crystal  space group  method  remark  average volume per atom [Å^3/atom]  experiment
Sn2Te3  R-3m  r2SCAN+rVV10  -  31.7  -
Ti5GaSb2  I4/mcm  r2SCAN meta-GGA  -  17.6  -
TlCO2H  Pnna  SevenNet-l3i5 (machine-learned potential)  -  17.9  -
BaBrI  P-62m  GGA-PBEsol  -  35.5  -
Hf2TeSeH2I2  Pm  rVV10  -  22.3  -
MgCdZnSe2S  C2  PET-OMat-S (machine-learned potential)  -  25.4  -
Nb3Ir5  Amm2  MS1  -  15.1  -
Ag3Cd  Pm-3m  GGA-PBEsol  -  17.3  -
KRbU2O6  Fm-3m  PBEsol+U  -  16.1  -
HfZrZn4  Immm  GGA-PBEsol  -  16.4  -
Sb2S3  P21/c  r2SCAN+D3(BJ)  -  26.1  Sb2S3 (Pnma): volume 24.25 Å³/atom (diffraction)
HfTa2Ge2  P4/mbm  PET-MAD-S 1.6 (machine-learned potential)  -  17.1  -
MgCd5S2Se4  Cm  r2SCAN meta-GGA  -  27.2  -
Sr4Al5Ga  Amm2  GGA-PBEsol  -  29.0  -
Nb6InGa  Pm-3  PET-MAD-S 1.6 (machine-learned potential)  -  18.1  -
Sc4Ni6SnGe3  Pm  r2SCAN meta-GGA  -  15.3  -
Sn2TiS4Te2  C2/m  r2SCAN+D3(BJ)  -  25.9  -
InAl3PAs3  P3m1  HSE06 hybrid DFT  -  23.6  -
Na3FeSiCO7  P21/m  GGA-PBEsol  not the ground state  11.6  -
PtPdNi2Si2Ge2  Pm  GGA-PBEsol  -  14.0  -
Sc8Sn3GeN2  Amm2  r2SCAN meta-GGA  -  19.9  -
Ti2VC3  I4/mmm  MACE-MPA-0 (machine-learned potential)  -  9.8  -
CuAgCdSiTe4  C2  PET-OMat-S (machine-learned potential)  -  30.5  -
LaAuIn3  Fmm2  GGA-PBEsol  -  24.7  -
orthorhombic lanthanum scandium oxide  Pnma  GGA-PBEsol  -  13.1  volume 13.31 Å³/atom (diffraction)
HfZrAg  P4/mmm  GGA-PBEsol  -  20.2  -
orthorhombic gersdorffite (nickel arsenide sulfide)  -  r2SCAN+rVV10  -  15.1  NiAsS (P213): volume 15.28 Å³/atom (diffraction)
AgPS  Pnma  HSE06 hybrid DFT  -  21.0  -
CGeSi3  Imm2  r2SCAN meta-GGA  -  15.9  -
Ga2Al8P4SbAs5  C2  r2SCAN meta-GGA  -  22.4  -
RbCO  Fmmm  MACE-MPA-0 (machine-learned potential)  -  19.5  -
MgHgTe2  I-42d  GGA-PBEsol  -  33.9  -